First-principles data

CrIr3 (#221)
functional: DFT-r2SCAN
remark: without LO-TO splitting
highest zone-center phonon: 196 cm⁻¹

Fe5W (#189)
functional: DFT-r2SCAN
remark: without LO-TO splitting
highest zone-center phonon: 303 cm⁻¹

Be2MgS2Se (#9)
functional: DFT-PBEsol
remark: without LO-TO splitting
highest zone-center phonon: 561 cm⁻¹

BaAg2Si2 (I4/mmm)
functional: DFT-r2SCAN
remark: without LO-TO splitting
highest zone-center phonon: 358 cm⁻¹

N2ScZr (#123), uniaxial strain ∥ [110]: -1.5%
functional: optPBE-vdW
remark: without LO-TO splitting
highest zone-center phonon: 526 cm⁻¹

kesterite Cu2Se4SnZn, -1% (001) biaxial strain
functional: DFT-r2SCAN
remark: without LO-TO splitting
highest zone-center phonon: 229 cm⁻¹
experiment: unstrained Cu2Se4SnZn (I-4): highest zone-centre phonon 236 cm⁻¹ (powder, Raman)

PtSeTe (C2/m), +1.5% shear strain between [010] and [001]
functional: r2SCAN+D3(BJ)
remark: without LO-TO splitting
highest zone-center phonon: 214 cm⁻¹

Ga4HgP4Te (#160), -3.6% equibiaxial strain in (0001), other strain components zero
functional: PET-OMat-S (machine-learned potential)
remark: without LO-TO splitting
highest zone-center phonon: 385 cm⁻¹

CsRb2MgI5 (Immm)
functional: DFT-r2SCAN
remark: without LO-TO splitting
highest zone-center phonon: 199 cm⁻¹

InSr4Zn (#123), uniaxial strain ∥ [001]: -2.4%
functional: DFT-HSE06
remark: without LO-TO splitting
highest zone-center phonon: 115 cm⁻¹

AgK3O2Rb2Te (#25)
functional: DFT-r2SCAN
remark: without LO-TO splitting
highest zone-center phonon: 535 cm⁻¹

KO3Ta (#221), [110], [001] shear strain component = +3.6%
functional: DFT-r2SCAN
remark: without LO-TO splitting
highest zone-center phonon: 547 cm⁻¹
experiment: unstrained KO3Ta (Pm-3m): highest zone-centre phonon 543 cm⁻¹ (powder, 300 K, infrared reflectivity)

Li2N2Ti (#164), uniaxial strain ∥ [1-100]: +2.4%
functional: DFT-r2SCAN
remark: without LO-TO splitting
highest zone-center phonon: 688 cm⁻¹

Bi2S2Te (#12), uniaxial strain ∥ [100]: -1.5%
functional: HSE06+D3(BJ)
remark: without LO-TO splitting
highest zone-center phonon: 261 cm⁻¹

ordered Cd0.2Hg0.4Zn0.4Se (#160)
functional: Stillinger-Weber (force field)
remark: without LO-TO splitting
highest zone-center phonon: 318 cm⁻¹

Ti2Au (I4/mmm)
functional: DFT-PBEsol
remark: without LO-TO splitting
highest zone-center phonon: 307 cm⁻¹

Br4K2Te (#139)
functional: DFT-r2SCAN
remark: without LO-TO splitting
highest zone-center phonon: 160 cm⁻¹

antiperovskite OSnSr3, uniaxial ε_[001] = +1.6%, ε⊥ = 0
functional: PBEsol+D3
remark: without LO-TO splitting
highest zone-center phonon: 268 cm⁻¹

stannite Cu2CdSnSe4 (I-42m), +4.5% uniaxial strain along [001], other dimensions held
functional: PET-MAD-S 1.6 (machine-learned potential)
remark: without LO-TO splitting
highest zone-center phonon: 203 cm⁻¹

Cu4ScZn (#216)
functional: DFT-PBEsol
remark: without LO-TO splitting
highest zone-center phonon: 348 cm⁻¹

BiTeF (P63mc)
functional: DFT-PBEsol
remark: without LO-TO splitting
highest zone-center phonon: 212 cm⁻¹

NaCl-type ScSe, +2% equibiaxial strain in (001), other strain components zero
functional: DFT (LDA)
remark: without LO-TO splitting
highest zone-center phonon: 259 cm⁻¹

Pb5Se4Te (R-3m), -1% biaxial strain in the (0001) plane
functional: DFT-PBEsol
remark: without LO-TO splitting
highest zone-center phonon: 148 cm⁻¹

stibnite (S3Sb2), uniaxial strain ∥ [001]: -1%
functional: rVV10
remark: without LO-TO splitting
highest zone-center phonon: 312 cm⁻¹